{"compound": "RuMnAs₂P₂", "space_group": "P2/m, No. 10", "system": "superlattice period 1 + 1", "method": "r²SCAN", "enthalpy of formation [eV/atom]": -0.38}
{"compound": "CoFeTa₄", "space_group": "I422, No. 97", "method": "MS0", "remark": "doubtful: it includes the strain energy of another functional's geometry", "enthalpy of formation [eV/atom]": -0.15}
{"compound": "RhIrSi₂", "space_group": "P2₁/m, No. 11", "system": "superlattice period 1 + 1", "method": "GGA-PBEsol", "enthalpy of formation [eV/atom]": -0.82}
{"compound": "Ca₄SrBa₃Si₄", "space_group": "Pm, No. 6", "method": "PET-OMat-S (machine-learned potential)", "Debye temperature (elastic) [K]": 250.6}
{"compound": "chalcopyrite zinc tin arsenide", "method": "HSE12", "calculated E_gap [eV]": 0.96, "experiment": "band gap 0.7 eV"}
{"compound": "ScTiAu2", "space_group": "Pmm2", "system": "3 + 3 superlattice", "method": "GGA-PBEsol", "calculated E_gap [eV]": 0.00}
{"compound": "1T-platinum diselenide", "space_group": "P3̄m1, No. 164", "method": "r²SCAN+D3(BJ)", "bulk modulus B0 [GPa]": 46}
{"compound": "Pt2Mo-type Ni₂V", "method": "HSE06", "volume per atom [Å³/atom]": 11.0, "experiment": "volume 11.57 Å³/atom (diffraction)"}